DFT results

Crystal & Functional & Result & observed \\
\hline
cubic silicon hexaboride & revTPSS & lattice constant a 4.116 Å & a = 4.13 Å (diffraction) \\
pyrochlore ytterbium dititanate & r2SCAN+rVV10 & isotropic shear modulus 113 GPa; isotropic Young's modulus 286 GPa; isotropic Poisson's ratio 0.271; elastic constant C11 372 GPa; elastic constant C12 126 GPa; elastic constant C13 126 GPa & - \\